Crystal; Space group; System; Method; Calculated Eg [eV]; experimental value
ordered In₀.₆₂₅Ga₀.₃₇₅Te₀.₅Se₀.₅; #156; -1.5% (0001) biaxial strain; r2SCANh; 1.03; -
VTi₂Si₃C₆; #156; +2% [112̄0] uniaxial strain; optB88-vdW; 0.00; -
TiVMo₂N₄; #156; -; DFT-r2SCAN; 0.00; -
CdCr₂VO₆; #146; +1% [112̄0] uniaxial strain; DFT-HSE06; 2.30; -
CaZrSiGeO7; P1; -; HSEsol; 6.33; -
ZrAs₂O₆F₂; #164; cell parameters taken from ZrP₂O₆F₂; HSE06+D3; 6.23; -
ordered MgAl₁.₅Ga₀.₅O₄; #166; -; r2SCAN0; 7.78; -
ordered Ge₀.₅Si₀.₅O₂; #47; -; PBE0; 5.74; -
ordered Ga₀.₅In₀.₅P₀.₇₅As₀.₂₅; #119; -; sX-LDA; 0.80; -
PtCu3; P4/nmm; +1.2% biaxial strain in the (001) plane; DFT (LDA); 0.00; unstrained PtCu3 (disordered fcc (A1), Fm-3m): band gap 0 eV (metallic, no gap)
Cs3ErV2O8; P-3m1; -; DFT-PBEsol; 0.00; -
tetragonal SnTiO₃; -; -; PBE0; 2.73; SnTiO3 (R-3): band gap 1.82 eV (powder, diffuse reflectance)
C₂H₆Hg; #14; 1.5 GPa; HSE06+D3; 4.99; -
Cu₃AlGa₂Te₆; #8; Cm-ordered, unlike-pair fraction 53%; DFT-HSE06; 0.89; -
ordered HfS₁.₅Se₀.₅; -; 2D sheet; GW (G0W0@PBEsol); 2.19; -
alpha-bismuth; -; +1.5% [112̄0] uniaxial strain; DFT-HSE06; 0.00; unstrained Bi (R-3m): smallest direct gap 0.01 eV (semimetal, gap at L point, approximate)
MnMoFe₂As₄; #6; -; DFT-HSE06; 0.00; -
Hf2ZrO; Cc; +1% biaxial strain in the (001) plane; DFT-HSE06; 0.00; -
Sr₂NiTaO₆; #225; magnetic ordering: ferromagnetic; LDA+U; 0.00; -
PtSn₄; #68; [010], [001] shear strain component = +2.25%; DFT-HSE06; 0.00; unstrained PtSn4 (orthorhombic PtSn4 type, Ccce): band gap 0 eV (metallic, no gap)
ordered Mg₀.₅Hg₀.₅GeP₂; #82; -1.2% [001] uniaxial strain; PBEsol+D3; 1.10; -
La₃FeAl₂O₉; #65; +0.8% [010] uniaxial strain; AM05; 0.00; -
keatite (silica); -; +0.75% [001] uniaxial strain; DFT-r2SCAN; 6.28; unstrained SiO2 (phase not stated): band gap 9.0 eV (300 K)
TiPd2O6; P-31m; -; r2SCAN0; 3.19; -